Calculated properties

At the r2SCAN level, Bi3ThO4F5 (P21/m, monoclinic) shows a volume of 15.7 Å³ per atom.
According to r²SCAN+U, post-perovskite iron(III) oxide (Cmcm, orthorhombic) has a volume of 9.6 Å³ per atom. Measurements on Fe2O3 (R-3c) find a volume of 10.06 Å³/atom (diffraction).
According to HSEsol, KAuS2 (C2/m) has a volume of 27.1 Å³ per atom.
At the r²SCAN+rVV10 level, BeNiO3 (R3m, rhombohedral) shows a net moment of 0.00 μB per atom.